When unstrained MgO (Fm-3m) is measured, the volume is 9.35 Å³/atom (300 K, diffraction). magnesium monoxide in Fm-3m, #225 (+0.8% axial strain in the [110] direction) was studied in DFT-PBEsol, where its volume per atom equals 9.4 Å³/atom. When Cs2AgBiBr6 (Fm-3m) is measured, the smallest direct gap is 2.5 eV (film, optical absorption). Within HSE03, cubic caesium silver bismuth bromide (at a pressure of 4 GPa) is found to have a calculated direct band gap of 3.058 eV. Rh2TaZn in I4/mmm, #139 was studied in DFT-PBEsol, where its calculated VBM–CBM gap equals 0.00 eV. Within DFT (LDA), Ga2NSb in Pmc21, #26 (+2.4% axial strain in the [100] direction) is found to have a mean density of states in a window of roughly ±0.2 eV centred on EF of 0.177 states/eV per atom. AuBaSn3 in I4mm, #107 was studied in hybrid DFT (HSE06), where its lowest Γ-point phonon frequency excluding acoustic modes (imaginary reported as negative) equals 50.65 cm-1. Al2As3In2Sb in R3m, #160 (+3% axial strain in the [1-100] direction) was studied in DFT-PBEsol (remark: without LO-TO splitting), where its highest optical phonon frequency at Γ equals 343 cm-1. Within DFT (r2SCAN), Cd5SSe4 in I-4, #82 is found to have a me* of 0.10 m0. Mg3Hf4Zr2 in P-1 was studied in AM05, where its volume per atom equals 22.2 Å³/atom.